Crystal  Symmetry  System  measured  Method  Remark  Result
Li3GaN2  I41/amd  -  Li3GaN2 (cubic, Ia-3): density 3.35 g/cm³ (experimental, not X-ray density)  PBEsol  -  density 2.904 g/cm³; mean distance to the nearest neighbour 1.905 Å; lattice constant a 7.162 Å; lattice constant c 10.57 Å; mean distance from the Ga site to its 2 nearest neighbours 1.751 Å
SiO2  P6422  -  SiO2 (P42/mnm): optical gap 8.75 eV (single crystal, 290 K, optical absorption threshold)  PBE0@PBE  -  theoretical smallest direct gap 8.488 eV
Pd2GeSi  #31  +1% axial strain in the [010] direction  -  PBE  -  volume 16 Å³/atom
Ag2CuIn3Sn2  Pm  -  -  SevenNet-0 (machine-learned potential)  doubtful: it relaxed to a cell whose proportions differ from the given one's by over 8%  volume 23 Å³/atom